Calculated properties

rev-vdW-DF2 predicts that divanadium pentasulfide (Pmmn) has a computed smallest direct gap of 0.531 eV.
HSEsol predicts that Mg2ScBiO6 (R3) has a computed smallest direct gap of 3.897 eV and a hole mass (harmonic mean over directions) of 2.171 m_e.
r2SCAN+D3(BJ) gives SrPtO3 (P6_322) (lattice fixed to that of CaPtO3) a computed smallest direct gap of 2.804 eV.
r2SCAN-L predicts that HgCd7S6Se2 (P3m1) has a computed smallest direct gap of 0.720 eV.
HSE06 predicts that CuInI4 (C2/m) (at a pressure of 8 GPa) has a computed smallest direct gap of 0.477 eV.
HSE06 gives ScTlTe2O8 (P-3m1) a computed smallest direct gap of 4.506 eV.
optB88-vdW predicts that Pb4CdS2Se3 (R-3m) has a computed smallest direct gap of 0.570 eV.
HSE06+D3 predicts that Bi2Se2Te (R3m) (biaxial ε∥ = +3%, (0001) plane) has a computed smallest direct gap of 0.580 eV, an energy relative to the unstrained cell of 13.60 meV/atom and a mean in-plane stress, positive in tension of 2.325 GPa. Experimentally, unstrained Bi2Se2Te (alloy, R-3m) has a band gap of 0.25 eV (ARPES at 10-80 K).
HSE06 predicts that HgZn2Cd2STe4 (P1) has a computed smallest direct gap of 1.356 eV.
revTPSS gives InScZnO4 (R3m) (+2% biaxial strain in the (0001) plane) a computed smallest direct gap of 1.756 eV.
optB88-vdW gives CaPb2Te3 (I4/mmm) a computed smallest direct gap of 1.220 eV.
evGW0@PBEsol gives BaSn2O3 (C2/c) (at 2 GPa) a computed smallest direct gap of 2.532 eV and a median energy of the optical transitions of 5.938 eV.
PBEsol predicts that P2S3 (Pnma) has a computed smallest direct gap of 0.797 eV.
HSE06 gives Mg2GeSn3O6 (Cm) (on the lattice of Mg2CdSn3O6) a computed smallest direct gap of 2.086 eV and a hole mass (harmonic mean over directions) of 2.239 m_e.
HSE06 gives dolomite (CaMgC2O6) (uniaxial strain ε = -0.8% along [11-20]) a computed smallest direct gap of 7.672 eV.
MN15 gives tetragonal barium titanium oxide (P4mm) a computed smallest direct gap of 5.458 eV and a median energy of the optical transitions of 10.61 eV. As measured, it has a smallest direct gap of 3.05 eV (298 K, optical absorption).
BEEF-vdW predicts that InGaSSe (P6_3mc) has a computed smallest direct gap of 0.797 eV.
HSE06 gives LiTiCoSn (F-43m) (lattice fixed to that of LiTiRhSn) a computed smallest direct gap of 1.810 eV and a largest spin moment on one atom of 0.000 μB.
rev-vdW-DF2 gives TiSeS4 (P2/m) (biaxial ε∥ = -3.6%, (100) plane) a computed smallest direct gap of 0.585 eV.
PBE0 predicts that Sn4Pb2STe5 (P3m1) has a computed smallest direct gap of 0.982 eV.
GW (G0W0@PBE) gives anatase TiO2 (I41/amd) (-3% biaxial strain in the (001) plane) a computed smallest direct gap of 4.268 eV. In experiments on unstrained TiO2 (anatase, I41/amd), the smallest direct gap is 3.98 eV (experiment quoted from earlier work).
DD-RSH-CAM gives NaAlO2 (P63/mmc) (on the lattice of AgAlO2) a computed smallest direct gap of 4.772 eV.
evGW0@r2SCAN gives C6H14N4O4S2 (P-1) (at a pressure of 0.5 GPa) a computed smallest direct gap of 6.070 eV.
HSE06+D3 gives magnesium telluride (F-43m) a computed smallest direct gap of 3.342 eV and an energy relative to the P-3m1 structure of -71.55 meV/atom. Experimentally, it has a band gap of 3.5 eV (quoted in the Experimental column of Table 1).
mBJ predicts that ZnCu2SiTe3S (Pc) has a computed smallest direct gap of 0.924 eV.
r2SCAN predicts that K4InBrCl4 (Cm) (biaxial ε∥ = +1.2%, (001) plane) has a computed smallest direct gap of 3.578 eV.
mBJ gives K2LaReN4 (I-4) a computed smallest direct gap of 3.188 eV.
HSE06 gives La3NbO7 (Pnma) (-2.4% biaxial strain in the (100) plane) a computed smallest direct gap of 4.372 eV and a hole mass (harmonic mean over directions) of 1.954 m_e.
PBEsol predicts that Ge3O4 (Pbam) (+2.25% shear, axes [100] and [010]) has a computed smallest direct gap of 1.530 eV.
M11 predicts that C8H10N2O6 (P1) (uniaxial [100] strain of +2.4%, laterally clamped) has a computed smallest direct gap of 9.990 eV.
MS1 gives Y2STeH2 (P-3m1) a computed smallest direct gap of 1.849 eV.
r2SCAN+D3(BJ) gives C6H3I2NSe3 (P-1) (-1.5% uniaxial strain along [010]) a computed smallest direct gap of 0.506 eV.